DFT results

SnMn2Ba2As4 (No. 115) was studied in r2SCAN, where its maximum local magnetic moment equals 3.93 Bohr magnetons, its net magnetization equals 0.00 T and its energy of the lowest non-ferromagnetic order relative to the ferromagnetic state equals -446 meV per magnetic atom.
LaOBr (P4/nmm) was studied in HSE06, where its HSE06 bulk modulus equals 21 GPa, its HSE06 shear modulus G equals 17 GPa and its Young's modulus E from the HSE06 hybrid functional equals 41 GPa.
Within HSE06, Ag3F2 (No. 148) is found to have a magnetic moment per atom of 0.00 μB per atom.
Within r2SCAN, Re2MnB2 (P4/mbm) is found to have a maximum local magnetic moment of 3.04 Bohr magnetons, a net magnetization of 0.00 T, a magnitude of the spin polarisation P at the Fermi energy of 0.0 % and an energy of the lowest non-ferromagnetic order relative to the ferromagnetic state of -243 meV per magnetic atom.
Within r2SCAN, Ti2C (R-3m) is found to have a density of 4.52 g/cc, an energy relative to competing phases of 15 meV/atom, an E_coh per atom of 6.39 eV/atom and a DOS at the Fermi level of 0.67 per eV per atom.
SnMgLi2 (No. 216) was studied in r2SCAN, where its density equals 3.36 g/cc, its energy relative to competing phases equals -3 meV/atom and its E_coh per atom equals 2.43 eV/atom.
AgSrTeF (P4/nmm) was studied in r²SCAN+rVV10, where its mean atomic volume equals 22.3 Å^3/atom.
Within PBE, CrO2Cl2 (No. 59) is found to have a density of 1.52 g/cc, an energy relative to competing phases of -61 meV/atom and an E_coh per atom of 3.93 eV/atom.
WZrC2 (No. 194) was studied in r2SCAN, where its density equals 10.76 g/cc, its E_coh per atom equals 7.73 eV/atom and its DOS at the Fermi level equals 0.091 per eV per atom.
Pd2CuNa6O6 (No. 65) was studied in r2SCAN, where its mean atomic volume equals 17.1 Å^3/atom.
MnV2O6 (I4/mmm) was studied in PBE, where its density equals 1.66 g/cc, its energy relative to competing phases equals -39 meV/atom and its E_coh per atom equals 5.92 eV/atom.
K2Cd3Bi4 (Cmce) was studied in r²SCAN+rVV10, where its ΔH_f equals -0.20 eV/atom.
Within r²SCAN+U, Fe5SiO8 (R3m) is found to have a magnetic moment per atom of 0.86 μB per atom.
MoScTl2F6 (No. 225) was studied in r²SCAN+U, where its density equals 6.07 g/cc and its energy relative to competing phases equals 286 meV/atom.
SrNaAs (No. 194) was studied in HSE06, where its calculated lowest direct bandgap equals 1.32 eV.
Within r2SCAN, Sn2CdHgSr4 (No. 166) is found to have a ΔH_f of -0.68 eV/atom.
Within r2SCAN, EuPt2 (Fd-3m) is found to have a B_0 of 146 GPa.
MnMgSi2O6 (No. 15) was studied in r²SCAN+U, where its density equals 3.36 g/cc. As measured, MnMgSi2O6 (kanoite, P21/c) has a density of 3.6 g/cm³ (calculated from X-ray cell, natural Mn1.02Mg0.88Fe0.10).
chalcopyrite ZnSiAs2 (No. 122) was studied in r²SCAN, on the structure from r²SCAN, of the electrons alone, at long wavelengths, where its r2SCAN refractive index equals 3.319 and its optical birefringence from the r2SCAN functional equals 0.034. As measured, it has a refractive index of 3.1 (experimental value quoted from a compilation).
Within r²SCAN+U, NaV2O4 (Pmmn) is found to have a density of 3.76 g/cc and an energy relative to competing phases of 35 meV/atom.
CaMgPH (P4/nmm) was studied in PBE, where its magnetic moment per atom equals 0.00 μB per atom.
Within r2SCAN, PtIn4Te2 (I4/mcm) is found to have a ΔH_f of -0.27 eV/atom.
Within r2SCAN, CuF3 (No. 167) is found to have a density of 4.53 g/cc, an energy relative to competing phases of -153 meV/atom and an E_coh per atom of 3.30 eV/atom.
SrCaPb (Pnma) was studied in HSE06, where its calculated lowest direct bandgap equals 0.63 eV and its density equals 5.15 g/cc.